[r2SCAN] ordered InP0.375As0.625 (Pm, no. 6), (001) in-plane biaxial strain of -1%: calculated smallest direct gap = 0.409 eV
[PBEsol] O3 Ti1 Zn1 (C2/m, no. 12): calculated smallest direct gap = 3.549 eV [observed: O3 Ti1 Zn1 (R-3): band gap = 3.1 eV]
[PBE0@PBE] TaNO (C2/m): calculated smallest direct gap = 4.431 eV [observed: smallest direct gap = 2.59 eV (powder, optical)]
[PBE0@PBE] YNbO4 (P21/c): calculated smallest direct gap = 4.746 eV [observed: YNbO4 (C2/c): optical gap = 4.4 eV (luminescence excitation spectrum)]
[PBE+D3(BJ)] ordered InSe0.75S0.25 (P3m1, no. 156): calculated smallest direct gap = 0.444 eV
[HSE03] Ge3 O8 Pb1 (Cmmm, no. 65): calculated smallest direct gap = 1.426 eV
[PBEsol] Cu1 O8 S2 Sb1 (Pm, no. 6), (001) in-plane biaxial strain of -0.8% (remark: doubtful: the gap is so narrow that the bands may be crossed or inverted): calculated smallest direct gap = 0.269 eV
[HSE06@PBE] rocksalt CsCl (Fm-3m, no. 225), at 4 gigapascals: calculated smallest direct gap = 6.330 eV [observed: CsCl (Pm-3m) at ambient pressure: band gap = 8.1 eV]
[PBEsol] Ba1 O8 Sr2 Ti1 W1 (R3m, no. 160): calculated smallest direct gap = 3.537 eV
[HSE06] O6 Sn1 Sr2 Ti1 (Pmm2, no. 25): calculated smallest direct gap = 4.275 eV
[GW (G₀W₀@PBEsol)] Al1 As4 B3 (P-43m, no. 215): calculated smallest direct gap = 1.333 eV
[r2SCAN+rVV10] Ge1 Hf1 S5 Se5 Sn3 (P3m1, no. 156), same cell size and shape as HfZrSn3S5Se5: calculated smallest direct gap = 0.580 eV
[HSE06] Mo2Se3Te (Pmn21): calculated smallest direct gap = 1.268 eV [observed: Mo2Se3Te (alloy, P63/mmc): optical gap = 1.42 eV (1 layer, photoluminescence peak)]
[PBE] Mg1 O6 Sn5 (Pm, no. 6), at 2.5 gigapascals: calculated smallest direct gap = 1.000 eV
[PBE0@PBE] Si3Ge3N8 (Pm), -2.25% biaxial strain in the (001) plane, other dimensions held: calculated smallest direct gap = 6.028 eV
[PBE0] In1 N4 Sc2 Y1 (I-4m2, no. 119), uniaxial strain ∥ [001]: -3%: calculated smallest direct gap = 2.462 eV